According to PBE+U, Na₃SbNi₂O₆ [C2/m] has a formation energy of -1.80 eV/atom.

According to r2SCAN meta-GGA, ordered Sc₀.₇₅Al₀.₂₅N [P2₁/m] (biaxially strained by -1.2% in the (001) plane) has a longest distance from Al to its first shell of neighbours of 2.170 Å and a strain normal to the (001) plane of 0.466 %.

According to r2SCAN meta-GGA, beryllium fluoride [P6₂22] (remark: doubtful: it includes the strain energy of another functional's geometry) has an energy relative to the P3121 structure of 7.05 meV/atom.

At the DFT (PBEsol) level, SiGe [P3m1] shows a formation energy of 0.02 eV/atom.

According to DFT (PBE), Pr2Mn2RuIn9 [Cmcm] has a formation energy of -0.16 eV/atom.

According to r2SCAN meta-GGA, zinc blende aluminum phosphide has an energy relative to the wurtzite structure of -5.40 meV/atom.

At the PBE+D3(BJ) level, ZrSSe [R3m] (remark: without LO-TO splitting) shows a highest zone-center phonon of 323 cm-1.

According to r2SCAN meta-GGA, ordered AlAs₀.₅Sb₀.₅ [P3m1] (+2% [0001] uniaxial strain) has a hole mass (harmonic mean over directions) of 0.241 m_e.

According to r2SCAN meta-GGA, Ge₂SiC [P-4m2] (biaxially strained by +1% in the (100) plane) has a density of states within about 0.2 eV of the Fermi level of 0.048 states/eV per atom, an energy relative to the unstrained cell of 2.604 meV/atom and a mean in-plane stress, positive in tension of 2.542 GPa.

According to revPBE, orthorhombic tridymite (SiO2) [C2221] (+4.5% uniaxial strain along [010]) has an electron effective mass of 0.56 m_e. Experiment gives SiO2 (amorphous) an electron mass of 0.5 m_e (film, tunnelling effective mass, thermally grown thin oxide, Fowler-Nordheim tunnelling).

At the WC level, a 2D sheet of niobium diselenide shows a density of states within about 0.2 eV of the Fermi level of 0.696 states/eV per atom.

At the HSE06 hybrid DFT level, La₃AgSiS₇ [P6₃] shows a calculated smallest direct gap of 3.097 eV.

According to DFT (PBEsol), intermetallic GdCuSn [P6₃mc] (remark: doubtful) has a density of states within about 0.2 eV of the Fermi level of 0.203 states/eV per atom and a spin polarisation near the Fermi level of 30.27 %.

According to PBE+U, cobalt manganese oxide (CoMn₂O₅) [Amm2] has a largest spin moment on one atom of 3.520 μB.

According to DFT-LDA, gamma-indium monoselenide has a shear modulus (Hill average) of 15.60 GPa and a Young's modulus (Hill average) of 39.76 GPa.

According to rev-vdW-DF2, niobium chromium carbide (NbCr₃C₄) [C2/m] (magnetic moments reversed on every other (010) plane) has a magnetic moment of 0.00 μB/atom.

According to DFT-LDA, lead magnesium tin sulfide (Pb₃MgSnS₅) [I4mm] (biaxially strained by +3% in the (100) plane) has an energy relative to the unstrained cell of 13.40 meV/atom and a mean in-plane stress, positive in tension of 2.867 GPa.

According to DFT (PBE), MgLaAlO4 [I4mm] has a density of 4.885 g/cm³, a mean distance to the nearest neighbour of 1.892 Å, a lattice constant a of 3.867 Å, a lattice constant c of 11.55 Å and a mean distance from the Al site to its 5 nearest neighbours of 2.208 Å.

According to DFT (PBE), titanium nickel phosphide (Ti₄Ni₃P₈) [P-4m2] (biaxially strained by -2.4% in the (001) plane) has a lattice constant a of 3.399 Å, a lattice constant c of 17.31 Å, a density of 5.109 g/cm³, a mean distance to the nearest neighbour of 2.367 Å, a shortest distance from Ni to its first shell of neighbours of 2.178 Å and a longest distance from Ni to its first shell of neighbours of 2.404 Å.

According to r2SCAN meta-GGA, lanthanum scandate [C2/m] (biaxially strained by -0.5% in the (100) plane) has a lattice constant a of 13.63 Å, a lattice constant b of 3.872 Å, a lattice constant c of 6.158 Å, a density of 4.748 g/cm³, a mean distance to the nearest neighbour of 2.107 Å and a shortest distance from Sc to its first shell of neighbours of 1.994 Å. When unstrained LaScO3 (perovskite, Pnma) is measured, the density is 5.786 g/cm³ (from unit-cell volume).

At the PET-OMat-S (machine-learned potential) level, ordered Ta₀.₅Nb₀.₅C [P4/mmm] shows a lowest optical phonon at the zone centre (negative if imaginary) of 166.0 cm⁻¹.

At the DFT (PBEsol) level, wurtzite aluminum antimonide [P6₃mc] shows an elastic constant C33 of 110.0 GPa and an elastic constant C44 of 22.50 GPa.

According to PW91, Ba2ZrPbO6 [P4/mmm] (+3% uniaxial strain along [001]) has an energy relative to the unstrained cell of 8.637 meV/atom and a uniaxial stress, positive in tension of 5.503 GPa.

At the DFT (PBE) level, iron cobalt boride (Fe₇CoB₄) [Amm2] (at 2.5 GPa) shows a lattice constant a of 4.205 Å, a lattice constant b of 7.094 Å, a lattice constant c of 7.125 Å, a density of 7.705 g/cm³, a mean distance to the nearest neighbour of 2.125 Å and a mean distance from the Co site to its 15 nearest neighbours of 2.475 Å.

According to r2SCAN meta-GGA, ZrSnSi2O8 [Immm] (-4.5% biaxial strain in the (001) plane) (remark: doubtful: it includes the strain energy of another functional's geometry) has an energy relative to the unstrained cell of 105.2 meV/atom.

According to DFT (PBEsol), cesium copper zirconium nitride (CsCuZrN₂) [P-4m2] (lattice fixed to that of CsCuTiN₂) has a calculated smallest direct gap of 1.457 eV.

According to LAK, bcc iron has a density of states within about 0.2 eV of the Fermi level of 0.602 states/eV per atom, a mean Fermi velocity of 5.183 10⁵ m/s, a spin polarisation near the Fermi level of -65.48 % and a largest spin moment on one atom of 2.693 μB. Experimentally, it has an ordered moment of 2.18 μB (for Fe, net of 3d and 4s parts, neutron diffraction).

At the LAK level, ordered Mg₀.₇₅Hg₀.₂₅S₀.₂₅Te₀.₇₅ [Pmm2] (+1% [100] uniaxial strain) shows a hole mass (harmonic mean over directions) of 0.527 m_e.

According to r2SCAN meta-GGA, intermetallic PdSn₄ [Ccce] (-0.5% [001] uniaxial strain) has a longest distance from Sn to its first shell of neighbours of 2.808 Å and a mean transverse strain of 0.151 %.

According to PET-OMAD-S (machine-learned potential), ordered Ge₀.₇₅Si₀.₂₅O₂ [Cmmm] (biaxially strained by +0.5% in the (001) plane) has an energy relative to the unstrained cell of 0.547 meV/atom and a mean in-plane stress, positive in tension of 1.882 GPa.

At the optB88-vdW level, tantalum diselenide [Pa-3] shows a transverse speed of sound in a polycrystal of 2.102 km/s and an elastic Debye temperature of 250.7 K. Measurements on TaSe2 (1T, commensurate CDW (star-of-David), triclinic AC stacking, P-1) find a Debye temperature of 206 K (single crystal, calorimetric, specific heat).

At the PET-MAD-S 1.6 (machine-learned potential) level, calcium hafnium hydride (CaHfH₆) [C2/m] shows a formation energy of -0.37 eV/atom.